[r2SCAN] triclinic V₃PdS₆ [P-1, no. 2]: atomic volume = 17.3 Å³/atom
[r2SCAN] hexagonal InBeLa₃S₇ [P6₃, no. 173]: atomic volume = 23.3 Å³/atom
[r2SCAN+rVV10] orthorhombic C₄H₈Cl₃MnN [Cmc2₁, no. 36]: atomic volume = 11.7 Å³/atom [measured: volume 12.24 Å³/atom (273 K, diffraction)]
[r2SCAN] orthorhombic FeGdB₄ [Pbam, no. 55]: atomic volume = 9.8 Å³/atom